compound & symmetry & case & functional & remark & result & observed \\
\hline
Ta2O5 & Pmm2 & +1% uniaxial strain along [001], other dimensions held & vdW-DF-C09 & - & hole effective mass (harmonic mean over directions) 1.772 m0 & - \\
monoclinic Cu$_2$S$_3$Sn & - & +0.8% equibiaxial strain in (100) & PBE+D3 & - & V/N 20.4 Å³ per atom & unstrained Cu2S3Sn (Cc): volume = 20.11 Å³/atom (diffraction) \\
ordered In$_{0.5}$Ga$_{0.5}$Sb & R$\bar{3}$m, no. 166 & - & PET-MAD-S 1.6 (machine-learned potential) & - & V/N 25.8 Å³ per atom & - \\
CdSb$_4$ & P2$_1$/c, no. 14 & - & PBEsol & - & avg. 1NN shell distance (Sb site) 2.854 Å & - \\
MgZn3O4 & I-42m & - & r²SCAN & - & theoretical E$_{gap}$ 1.84 eV & Mg0.25Zn0.75O (alloy, wurtzite, P63mc): band gap = 3.8 eV (film, 300 K, optical absorption) \\
GeBi2Sb2S7 & P3m1 & - & vdW-DF-cx & doubtful: it includes the strain energy of another functional's geometry & formation energy from the elements -0.43 eV/atom & - \\
Cd$_6$S$_5$Se & P3m1, no. 156 & -0.8% equibiaxial strain in (10$\bar{1}$0) & HSE06@PBE & - & theoretical smallest valence-to-conduction band gap at the same k-point 1.701 eV & - \\
GeO$_6$SnZn$_2$ & R3, no. 146 & - & r²SCAN & - & theoretical E$_{gap}$ 2.02 eV & - \\